Crystal & Symmetry & System & Method & Remark & Volume [Å³ per atom] & observed \\
\hline
ScAsS4 & P-1, #2 & - & vdW-DF3-opt1 & - & 22.0 & - \\
TaNaOCl4 & C2, #5 & (100)-plane biaxial strain: -0.8% & LDA & - & 20.7 & - \\
marcasite iron(II) disulfide & Pnnm, #58 & (001)-plane biaxial strain: -0.75% & r²SCAN & - & 13.3 & unstrained FeS2 (Pnnm): volume = 13.61 Å³/atom (diffraction) \\
Mg2NBr & R3m, #160 & - & PBEsol & - & 15.4 & - \\
NbW3 & Immm & - & mBEEF & - & 15.9 & - \\
SnGe3S2Se2 & R3m, #160 & (0001)-plane biaxial strain: -0.5% & r²SCAN & doubtful: it relaxed to a cell whose proportions differ from the given one's by over 8% & 23.8 & - \\
HfZnNa2SeS3 & Cm, #8 & - & PET-OMAD-S (machine-learned potential) & - & 25.5 & - \\
Zn4MgSe3Te2 & R3m, #160 & (0001)-plane biaxial strain: +2% & HSE06 & - & 27.0 & - \\